Calculated properties

| compound | space group | case | method | remark | result | experimental value |
|---|---|---|---|---|---|---|
| SnCSi8 | Cm | - | PET-MAD-S 1.6 (machine-learned potential) | - | formation energy 0.20 eV/atom | - |
| Pt3B | P2221 | neutral hydrogen in an interstitial position (H_i), 32-atom cell, Pt-rich | r2SCAN+SOC | doubtful: it includes the strain energy of another functional's geometry | formation energy 0.28 eV | - |
| V3Cr (0 1 0) surface | Immm | 4.1 Å film | PET-OMat-S (machine-learned potential) | - | surface energy 2.57 J/m2 | - |
| HfNi2Si2 | I4/mmm | Ga substituting for Ni, 1 in 10 | TM | - | density of states within about 0.4 eV of the Fermi level 0.435 states/eV per atom | - |
| La2Rh2Ga | Cmce | - | r2SCAN | - | lattice constant a 5.978 Å; lattice constant b 10.25 Å; lattice constant c 7.199 Å; density 8.335 g/cm³; mean distance to the nearest neighbour 2.705 Å; shortest distance between two atoms 2.552 Å | a = 5.925, b = 9.84, c = 7.502 Å (single crystal, 295 K, single-crystal X-ray diffraction, on the paper's own axes) |
| YBiSe | P4/nmm | - | r2SCAN | doubtful | density of states within about 0.2 eV of the Fermi level 0.018 states/eV per atom | - |
| Sr2NiO3Cl | - | (100) film, about 8 Å thick, with Mn for the outermost Ni | HSE12 | - | theoretical band gap 0.89 eV | - |
| trilithium niobate (Li3NbO4) | I-43m | phosphorus incorporated on the oxygen sublattice (PO) (next to 5 Li and 1 Nb), 1 in 16 | HSE06 | - | theoretical widest gap near the Fermi level 1.799 eV; theoretical gap between filled and empty levels 1.799 eV; net spin moment of the cell 1 μB; largest spin moment on one atom 0.472 μB | - |
| Al2GaTe3 | C2/m | - | AM05 | - | density of states within about 0.4 eV of the Fermi level 0.345 states/eV per atom | - |
| tetragonal yttrium oxide chloride | P4/nmm | neutral vacant chlorine site (VCl), 24-atom cell | HSE06 | - | theoretical widest gap near the Fermi level 4.045 eV; theoretical gap between filled and empty levels 0.935 eV; net spin moment of the cell 1 μB; largest spin moment on one atom 0.063 μB | - |
| Mg2CdY3Cu3 | Amm2 | - | PET-MAD-S 1.6 (machine-learned potential) | - | volume 21.1 Å³/atom | - |
| Pb2AlBiO6 | Fm-3m | - | HSE06 | doubtful: two programs disagree under PBEsol | theoretical band gap 1.53 eV | - |